Calculated properties

According to r2SCAN meta-GGA, Pb<sub>2</sub>Sn<sub>2</sub>SSe<sub>3</sub> (Pmm2, no. 25) (+1.5% axial strain in the [010] direction) has a lattice parameter along the a axis of 4.248 Å, a lattice constant b of 6.175 Å, a c of 8.647 Å, a theoretical density of 6.741 g/cc, an average nearest-neighbor distance of 2.908 Å and a shortest Se–neighbor distance in the first coordination shell of 2.922 Å.
At the r²SCAN+D3(BJ) level, InGaSSe (P3m1, no. 156) ((0001) plane strained biaxially by +0.75%) shows a lattice parameter along the a axis of 3.828 Å, a c of 8.057 Å, a theoretical density of 4.801 g/cc, an average nearest-neighbor distance of 2.505 Å, a shortest Se–neighbor distance in the first coordination shell of 2.600 Å and a maximum first-shell bond length around selenium of 2.600 Å.
At the r2SCAN meta-GGA level, BaSrPdAg (Amm2, no. 38) shows a lattice parameter along the a axis of 4.773 Å, a lattice constant b of 4.440 Å, a c of 11.82 Å, a theoretical density of 5.826 g/cc, an average nearest-neighbor distance of 3.086 Å and a shortest Sr–neighbor distance in the first coordination shell of 3.242 Å.
According to r2SCAN meta-GGA, BAl<sub>3</sub>Sb<sub>4</sub> (R3m, no. 160) has a lattice parameter along the a axis of 4.212 Å, a c of 41.74 Å, a theoretical density of 4.496 g/cc, an average nearest-neighbor distance of 2.527 Å, a shortest Al–neighbor distance in the first coordination shell of 2.620 Å and a maximum first-shell bond length around aluminum of 2.678 Å.
At the r2SCAN meta-GGA level, Sr2AsCl (R-3m) (+3% biaxial strain in the (0001) plane) shows a lattice parameter along the a axis of 4.648 Å, a c of 20.67 Å, a theoretical density of 3.678 g/cc, an average nearest-neighbor distance of 3.144 Å, a shortest Sr–neighbor distance in the first coordination shell of 3.096 Å and a maximum first-shell bond length around strontium of 3.289 Å.
According to r2SCAN meta-GGA, Fr<sub>4</sub>Au<sub>4</sub>Se<sub>3</sub>S (Imm2, no. 44) has a lattice parameter along the a axis of 7.360 Å, a lattice constant b of 14.12 Å, a c of 8.771 Å, a theoretical density of 7.101 g/cc, an average nearest-neighbor distance of 2.824 Å and a shortest Se–neighbor distance in the first coordination shell of 2.437 Å.
At the r2SCAN meta-GGA level, B<sub>2</sub>AsSb (R3m, no. 160) ((0001) plane strained biaxially by +1.6%) shows a lattice parameter along the a axis of 3.615 Å, a c of 17.39 Å, a theoretical density of 5.524 g/cc, an average nearest-neighbor distance of 2.137 Å, a shortest As–neighbor distance in the first coordination shell of 2.063 Å and a maximum first-shell bond length around arsenic of 2.188 Å.
At the r2SCAN meta-GGA level, RbAgGaF6 (C2) shows a lattice parameter along the a axis of 5.730 Å, a lattice constant b of 9.403 Å, a c of 5.915 Å, a theoretical density of 3.931 g/cc, an average nearest-neighbor distance of 2.020 Å and a β angle of the conventional unit cell of 91.79 °.
According to DFT (PBEsol), Bi2O2Se (I4/mmm) has a lattice parameter along the a axis of 3.874 Å, a c of 12.15 Å, a theoretical density of 9.635 g/cc, an average nearest-neighbor distance of 2.504 Å, a shortest O–neighbor distance in the first coordination shell of 2.315 Å and a maximum first-shell bond length around oxygen of 2.315 Å. In experiments on it, a = 3.88, c = 12.16 Å (tetragonal layered).
According to r2SCAN meta-GGA, Ca<sub>2</sub>YN<sub>2</sub> (C2/m, no. 12) has a lattice parameter along the a axis of 6.104 Å, a lattice constant b of 3.520 Å, a c of 9.519 Å, a theoretical density of 3.275 g/cc, an average nearest-neighbor distance of 2.406 Å and a mean separation ⟨d⟩ between yttrium and its 6 closest neighbors of 2.472 Å.
At the r2SCAN meta-GGA level, PbCd2S3 (Imm2) shows a lattice parameter along the a axis of 4.223 Å, a lattice constant b of 13.29 Å, a c of 6.070 Å, a theoretical density of 5.148 g/cc and an average nearest-neighbor distance of 2.587 Å.
At the r2SCAN meta-GGA level, MgZn<sub>2</sub>Se<sub>3</sub> (I-4m2, no. 119) ((001) plane strained biaxially by -3%) shows a lattice parameter along the a axis of 3.943 Å, a c of 17.93 Å, a theoretical density of 4.670 g/cc, an average nearest-neighbor distance of 2.459 Å, a shortest Mg–neighbor distance in the first coordination shell of 2.536 Å and a maximum first-shell bond length around magnesium of 2.536 Å.
At the DFT (PBEsol) level, YZn<sub>2</sub>Ga<sub>2</sub> (I4/mmm, no. 139) shows a lattice parameter along the a axis of 4.067 Å, a c of 10.62 Å, a theoretical density of 6.786 g/cc and an average nearest-neighbor distance of 2.565 Å.
According to r2SCAN meta-GGA, In<sub>5</sub>N<sub>4</sub>P (R3m, no. 160) (-2.25% axial strain in the [0001] direction) has a lattice parameter along the a axis of 3.657 Å, a c of 44.45 Å, a theoretical density of 6.397 g/cc, an average nearest-neighbor distance of 2.183 Å, a shortest N–neighbor distance in the first coordination shell of 2.133 Å and a maximum first-shell bond length around nitrogen of 2.205 Å.
According to r2SCAN meta-GGA, K2GeBr4 (C2/m) (-0.5% biaxial strain in the (001) plane) has a lattice parameter along the a axis of 13.38 Å, a lattice constant b of 4.220 Å, a c of 8.891 Å, a theoretical density of 3.507 g/cc, an average nearest-neighbor distance of 2.959 Å and a shortest Ge–neighbor distance in the first coordination shell of 2.798 Å.
At the r²SCAN+rVV10 level, ZrHfSe2Te2 (P2/m) shows a lattice parameter along the a axis of 6.588 Å, a lattice constant b of 3.874 Å, a c of 6.693 Å, a theoretical density of 6.648 g/cc, an average nearest-neighbor distance of 2.745 Å and a β angle of the conventional unit cell of 93.03 °.
At the r2SCAN meta-GGA level, cubic aluminum arsenide ((111) plane strained biaxially by -2%) shows a lattice parameter along the a axis of 5.622 Å, a theoretical density of 3.812 g/cc, an average nearest-neighbor distance of 2.428 Å, a shortest As–neighbor distance in the first coordination shell of 2.428 Å, a maximum first-shell bond length around arsenic of 2.454 Å and a (111) out-of-plane strain of 1.002 %. In experiments on unstrained AlAs (cubic, F-43m), the density is 3.76 g/cm³ (300 K). In experiments on unstrained AlAs (zincblende, F-43m), a = 5.661 Å (298 K).
According to r2SCAN meta-GGA, CdZnSnSe<sub>4</sub> (I-4, no. 82) has a lattice parameter along the a axis of 5.842 Å, a c of 11.28 Å, a theoretical density of 5.285 g/cc and an average nearest-neighbor distance of 2.510 Å.
According to r2SCAN meta-GGA, ordered Ge<sub>0.5</sub>Si<sub>2.5</sub>C (Pmm2, no. 25) has a lattice parameter along the a axis of 3.465 Å, a lattice constant b of 3.471 Å, a c of 9.896 Å, a theoretical density of 3.308 g/cc, an average nearest-neighbor distance of 2.098 Å and a shortest Si–neighbor distance in the first coordination shell of 1.981 Å.
According to r2SCAN meta-GGA, ordered Sn<sub>0.5</sub>Ge<sub>0.5</sub> (P-6m2, no. 187) (-1% axial strain in the [0001] direction) has a lattice parameter along the a axis of 4.322 Å, a c of 7.066 Å, a theoretical density of 5.560 g/cc, an average nearest-neighbor distance of 2.558 Å, a shortest Sn–neighbor distance in the first coordination shell of 2.647 Å and a maximum first-shell bond length around tin of 2.829 Å.
At the r2SCAN meta-GGA level, MnGa (P2<sub>1</sub>3, no. 198) (pressure: 15 GPa) shows a lattice parameter along the a axis of 4.688 Å, a theoretical density of 8.037 g/cc, an average nearest-neighbor distance of 2.489 Å, a shortest Mn–neighbor distance in the first coordination shell of 2.489 Å, a maximum first-shell bond length around manganese of 2.891 Å and a volume change of -11.11 %.
At the HSE06 hybrid DFT level, Cs<sub>2</sub>Cd<sub>2</sub>SSe<sub>2</sub> (C2/m, no. 12) shows a lattice parameter along the a axis of 14.53 Å, a lattice constant b of 4.452 Å, a c of 8.811 Å, a theoretical density of 4.702 g/cc, an average nearest-neighbor distance of 2.810 Å and a β angle of the conventional unit cell of 122.5 °.
At the r2SCAN meta-GGA level, SrRu<sub>2</sub>S<sub>4</sub>O<sub>2</sub> (C2, no. 5) ((001) plane strained biaxially by +2%) shows a lattice parameter along the a axis of 5.957 Å, a lattice constant b of 10.39 Å, a c of 5.598 Å, a theoretical density of 4.324 g/cc, an average nearest-neighbor distance of 2.171 Å and a shortest Sr–neighbor distance in the first coordination shell of 2.477 Å.
At the DFT (PBEsol) level, Al3PSb2 (P3m1) (at 4.5 GPa) shows a lattice parameter along the a axis of 4.095 Å, a c of 10.09 Å, a theoretical density of 4.030 g/cc, an average nearest-neighbor distance of 2.463 Å, a shortest Sb–neighbor distance in the first coordination shell of 2.557 Å and a maximum first-shell bond length around antimony of 2.601 Å.